Computed values

We ran HSE on Rb2Mg2AsBi (space group P4mm) and found that its volume is 32.3 Å³ per atom. We ran HSE on Mg2Pt6C (space group Fm-3m, no. 225) and found that its volume is 14.5 Å³ per atom. We ran GGA-PBEsol on BaSrZn4 (space group Imm2) and found that its volume is 23.6 Å³ per atom. When Sr2YLaIr (space group P4/mmm, no. 123) is calculated with PET-MAD-S 1.6 (machine-learned potential), the volume is 38.6 Å³ per atom. When KTlInTaSe4 (space group I222, no. 23) is calculated with GGA-PBEsol, the volume is 29.8 Å³ per atom. When Ba2Ca2Au4As3P (space group Cm, no. 8) is calculated with PET-MAD-S 1.6 (machine-learned potential), the volume is 24.4 Å³ per atom. We ran MACE-MPA-0 (machine-learned potential) on Mg2Pb2SnS5 (space group R3m, no. 160) and found that its volume is 22.9 Å³ per atom. When Mn3SnGe2 (space group P6/mmm, no. 191) is calculated with GGA-PBEsol, the volume is 15.4 Å³ per atom. We ran GGA-PBEsol on K3RbAu2Sb2 (space group Pm) and found that its volume is 33.7 Å³ per atom. We ran r²SCAN on SrPdAs (space group P63/mmc, no. 194) and found that its volume is 23.7 Å³ per atom. When NaH2N (space group P-421m, no. 113) (-1.5% biaxial strain in the (001) plane) is calculated with LDA, the volume is 8.6 Å³ per atom. In experiments on unstrained NaH2N (Fddd), the volume is 11.79 Å³/atom (diffraction). We ran SevenNet-l3i5 (machine-learned potential) on CsSbSTe (space group R3m, no. 160) and found that its volume is 35.1 Å³ per atom. We ran PET-OMat-S (machine-learned potential) on MgGa2Se3Te (space group P1, no. 1) and found that its volume is 28.2 Å³ per atom. When ScZrIr2 (space group Cmmm, no. 65) is calculated with rev-vdW-DF2, the volume is 17.2 Å³ per atom. We ran SCAN on Mo6N (space group P-31m, no. 162) and found that its volume is 14.2 Å³ per atom. We ran r²SCAN on Ti2RuZn (space group P4/mmm, no. 123) and found that its volume is 14.8 Å³ per atom. We ran HSE on Ga2Al3N3P2 (space group R3m) and found that its volume is 14.2 Å³ per atom. We ran BEEF-vdW on KAlSe2 (space group R-3m, no. 166) and found that its volume is 24.8 Å³ per atom. We ran MACE-MPA-0 (machine-learned potential) on ScZn2SbO6 (space group R3, no. 146) (+1.2% uniaxial strain along [0001]) and found that its volume is 11.6 Å³ per atom. We ran r²SCAN on zinc-blende InSb (space group F-43m) (+1% biaxial strain in the (001) plane) and found that its volume is 35.6 Å³ per atom. In experiments on unstrained InSb (F-43m), the volume is 34.12 Å³/atom (diffraction). We ran PET-OMat-S (machine-learned potential) on LuNi2Si2 (space group I4/mmm) (+1% uniaxial strain along [100]) and found that its volume is 14.6 Å³ per atom. We ran GGA-PBEsol on W2IrPt (space group P4/mmm) and found that its volume is 14.9 Å³ per atom. When GaAl3N4 (space group Cm, no. 8) (-1.5% biaxial strain in the (001) plane) is calculated with PET-OMAD-S (machine-learned potential), the volume is 10.5 Å³ per atom. We ran r2SCAN+SOC on HfCl4 (space group I41/amd) and found that its volume is 22.6 Å³ per atom. When HfCl4 (P2/c) is measured, the volume is 27.35 Å³/atom (diffraction). We ran MS2 on Hf5Mg (space group P4/mmm, no. 123) and found that its volume is 21.7 Å³ per atom. When In2AlN3 (space group P-3m1, no. 164) (at 6 GPa) is calculated with r2SCAN-L, the volume is 10.9 Å³ per atom. We ran r2SCAN+rVV10 on Ag2In (space group C2/c, no. 15) and found that its volume is 18.5 Å³ per atom. When CaAgSeCl (space group R-3m, no. 166) is calculated with optB88-vdW (remark: doubtful: it relaxed to a cell whose proportions differ from the given one's by over 8%), the volume is 24.1 Å³ per atom. When BaSnF6 (space group Fm-3m, no. 225) is calculated with SCAN+rVV10, the volume is 23.4 Å³ per atom. We ran r2SCAN+D3(BJ) on Cs2GeF2Cl4 (space group I4/mmm, no. 139) (at 4 GPa) and found that its volume is 23.1 Å³ per atom. When Nb7Ir (space group I4/mmm) is calculated with GGA-PBEsol, the volume is 16.9 Å³ per atom. When SiBiSe3 (space group P-31m, no. 162) is calculated with r2SCAN+rVV10, the volume is 27.6 Å³ per atom.